Calculated properties

CuSeO3 (No. 12) by r²SCAN+rVV10 -> net moment 0.00 μB per atom [observed: CuSeO3 (Pnma): saturation moment per atom 0.16 μB (powder, SQUID magnetometry in 1 T)]
Cr2Na2As2H (No. 139) by DFT-r2SCAN -> net moment 0.00 μB per atom
NiFeN (P4/mmm) by DFT-r2SCAN -> net moment 0.96 μB per atom
rubidium cadmium manganese fluoride (Rb2CdMnF6) (No. 225) by r²SCAN+U -> net moment 0.00 μB per atom
Ba5Pt2In intermetallic (No. 140) by DFT-r2SCAN -> net moment 0.03 μB per atom
CoNi5Zn6 (Cmmm) by DFT-r2SCAN -> net moment 0.00 μB per atom
Cs3AmO2Cl4 (C2/c) by r²SCAN+rVV10 -> net moment 0.40 μB per atom
MnGe2O6 (No. 15) by r²SCAN+U -> net moment 0.00 μB per atom
PaFr2At6 (No. 225) by r²SCAN+rVV10 -> net moment 0.00 μB per atom
copper mercury plutonium oxide (CuHgPu2O8) (No. 10) by r²SCAN+U -> net moment 0.00 μB per atom
Fe3Co5 intermetallic (No. 44) by DFT-r2SCAN -> net moment 2.26 μB per atom
yttrium chromium chloride (YCrCl6) (No. 5) by r²SCAN+U+rVV10 -> net moment 0.38 μB per atom
C10H18Cl4CuN4 (No. 2) by r²SCAN+rVV10 -> net moment 0.03 μB per atom
La5Pt2 (C2/c) by DFT-r2SCAN -> net moment 0.07 μB per atom
lithium strontium iridium fluoride (Li2SrIrF8) (No. 2) by DFT-r2SCAN -> net moment 0.00 μB per atom
WC-type CrC by DFT-r2SCAN -> net moment 0.00 μB per atom